trigonal ReSeTe in P-3m1, trigonal | PBE+D3(BJ) | bulk modulus K: 43 GPa
Co4NiGe10 in I4/mmm | SevenNet-l3i5 (machine-learned potential) | bulk modulus K: 116 GPa
orthorhombic Ni2CoFe in Pmm2, orthorhombic | GGA-PBEsol | E_form: -0.06 eV per atom
InGaSeTe in P42/mcm | GGA-PBE | mass per unit volume: 5.627 g/cm3 | average nearest-neighbor distance ⟨dNN⟩: 2.756 Å | lattice parameter a: 8.373 Å | lattice constant c: 6.586 Å
orthorhombic CuIrMn2 in Pmmm, orthorhombic, +2.4% [100] uniaxial strain, lateral dimensions fixed | GGA-PBE | average nearest-neighbor distance ⟨dNN⟩: 2.605 Å | minimum first-shell coordination distance d_min of Mn: 2.584 Å | distance from Mn to its farthest first-shell neighbor: 2.790 Å
LiAgCuTe2 in C2/m | GGA-PBEsol | mass per unit volume: 5.659 g/cm3 | average nearest-neighbor distance ⟨dNN⟩: 2.700 Å | lattice parameter a: 8.294 Å | unit-cell parameter b: 7.058 Å | lattice constant c: 5.332 Å | conventional unit-cell parameter β: 125.4 °
hexagonal Ga2SrP2 in P6_3/mmc, hexagonal | GGA-PBE | calculated min. direct gap: 0.328 eV
Pb2ZrTiO6 in P4mm | HSEsol | calculated Eg: 3.08 eV
NdFeSi in P4/nmm, -4.5% biaxial strain in the (001) plane | GGA-PBE (remark: doubtful) | calculated Eg: 0.00 eV
hexagonal SiGe in P6_3/mmc, hexagonal | LDA | lowest Γ-point phonon frequency excluding acoustic modes (imaginary reported as negative): 59.62 cm^-1
rhombohedral Pb2SiC in R3m, rhombohedral | r²SCAN | density of electronic states g(E) within roughly 0.2 eV on either side of the Fermi level: 0.304 states/eV per atom | Fermi velocity averaged over the Fermi surface: 7.006 10⁵ m/s
trigonal SnNbS4 in P3m1, trigonal, at the lattice parameters of TiSnS4 | PBE+D3(BJ) | average nearest-neighbor distance ⟨dNN⟩: 2.524 Å | mean Nb-site bond distance (CN = 6): 2.506 Å
T′-lanthanum copper oxide in I4/mmm, tetragonal | GGA-PBEsol | mean atomic volume: 14.0 A^3/atom; vs lab value: La2CuO4 (Cmce): volume 13.58 Å³/atom (diffraction)
tetragonal perovskite strontium tin oxide | r²SCAN (remark: doubtful: it includes the strain energy of another functional's geometry) | E_form: -2.50 eV per atom
tetragonal Pb5SSeTe3 in I4mm, tetragonal, ε_[001] = -1.6%, uniaxial | HSE | calculated Eg: 0.86 eV
rock-salt caesium bromide in Fm-3m, cubic | PBE0 | calculated min. direct gap: 6.333 eV; vs lab value: CsBr (CsCl type, Pm-3m): band gap 7.3 eV (mostly low-temperature values)
hexagonal Al6SiGe in P-6m2, hexagonal, ε_[1-100] = +1.5%, uniaxial | PBE+D3(BJ) (remark: doubtful: the k-mesh, or the interpolation on it, may be too coarse) | density of electronic states g(E) within roughly 0.2 eV on either side of the Fermi level: 0.455 states/eV per atom
monoclinic Hf2SnO6 in C2, monoclinic | r²SCAN | calculated Eg: 4.21 eV
monoclinic ZnFeO2 in C2/m, monoclinic | revPBE (remark: not the ground state) | mean atomic volume: 10.3 A^3/atom
tetragonal Ni9Fe2Mn in P4/mmm, tetragonal, (110) in-plane biaxial strain of +1.5% | GGA-PBE | density of electronic states g(E) within roughly 0.4 eV on either side of the Fermi level: 0.834 states/eV per atom | spin polarization around the Fermi energy: -37.84 % | largest local magnetic moment (spin contribution): 3.286 μB
orthorhombic VTaN2 in Pmm2, orthorhombic | GGA-PBE (remark: doubtful) | density of electronic states g(E) within roughly 0.2 eV on either side of the Fermi level: 0.093 states/eV per atom
W6PtCo in Pm-3 | GGA-PBEsol | net spin moment: 0.21 Bohr magnetons per atom
trigonal Zn2SSe in P3m1, trigonal, ε_[11-20] = -1.5%, uniaxial | r²SCAN | me*: 0.17 mₑ
trigonal Cr2Zr3HfN6 in P-3m1, trigonal | GGA-PBE | mean atomic volume: 11.4 A^3/atom